Simulation summary

Task: estimate the HSE06@PBE result for the (010) surface plane of scotlandite (PbSO3) (5.4 Å thick film).
Answer: calculated smallest direct gap 4.485 eV

Task: estimate the PBE0 result for the (010) surface plane of Ti2SnGeO8 in Immm (9.8 Å thick film).
Answer: calculated smallest direct gap 3.405 eV

Task: estimate the DFT (PBE) result for the (110) surface of Mg4ZnO5 in I4/m (9.4 Å film).
Answer: calculated smallest direct gap 2.755 eV

Q: What does HSE06@PBE give for a (110) film of InSb (about 9 Å thick)?
A: The calculated smallest direct gap is 1.151 eV.

Q: What does PW91 give for the (110) surface plane of AlSb (13.2 Å thick film)?
A: The calculated smallest direct gap is 1.360 eV.
In the lab, bulk AlSb (F-43m) shows a smallest direct gap of 2.3 eV (300 K).

Q: What does r2SCAN meta-GGA give for a (010) slab of K2Au2GeSe4 (approximately 10 Å thick, indexed in the ordered unit cell, with Te on the outermost Se sites)?
A: The calculated smallest direct gap is 1.602 eV.

Task: estimate the HSE06@PBE result for Sn2S3Se in Cm.
Answer: calculated smallest direct gap 1.990 eV

Q: What does DFT (PBEsol) give for the (11-20) surface plane of AgAlTe2 in P3m1 (6.6 Å thick film)?
A: The calculated smallest direct gap is 0.622 eV.
As measured, bulk AgAlTe2 (chalcopyrite, I-42d) has a band gap of 2.27 eV (300 K).

Task: estimate the HSE06@PBE result for the (100) surface of stishovite (SiO2) in P42/mnm (10.6 Å film).
Answer: calculated smallest direct gap 6.519 eV
In experiments on bulk SiO2 (P42/mnm), the optical gap is 8.75 eV (single crystal, 290 K, optical absorption threshold).

Task: estimate the PBE0@PBE result for the (110) surface plane of CdTe (7.0 Å thick film).
Answer: calculated smallest direct gap 2.829 eV
Experimentally, bulk CdTe (F-43m) has a band gap of 1.44 eV (298 K).

Task: estimate the HSE06 hybrid DFT result for the (0001) surface plane of K3P in P6_3/mmc (20.3 Å thick film).
Answer: calculated smallest direct gap 0.825 eV

Q: What does WC give for the (11-20) surface plane of CdZnSe2 in R3m (4.1 Å thick film)?
A: The calculated smallest direct gap is 2.318 eV.
Experiment gives bulk CdZnSe2 (alloy, F-43m) a band gap of 2.1 eV (experimental value quoted from Adachi's 2009 compilation).

Q: What does DFT-LDA give for the (110) surface plane of chalcopyrite CuGaSe2 in I-42d (8.0 Å thick film)?
A: The calculated smallest direct gap is 0.936 eV.
In the lab, bulk CuGaSe2 (I-42d) shows a band gap of 1.6 eV.

Q: What does rSCAN give for the (101) surface plane of KInTe2 in I4/mcm (11.4 Å thick film)?
A: The calculated smallest direct gap is 1.647 eV.

Task: estimate the PW91 result for the (100) surface plane of Ga2S3 in Imm2 (9.1 Å thick film).
Answer: calculated smallest direct gap 2.004 eV
Measurements on bulk Ga2S3 (Cc) find a band gap of 3.2 eV.

Task: estimate the revPBE result for the (100) surface of HfO2 in P42/nmc (8.8 Å film).
Answer: calculated smallest direct gap 3.209 eV
When bulk HfO2 (monoclinic, P21/c) is measured, the smallest direct gap is 5.61 eV (powder, 300 K, diffuse reflectance).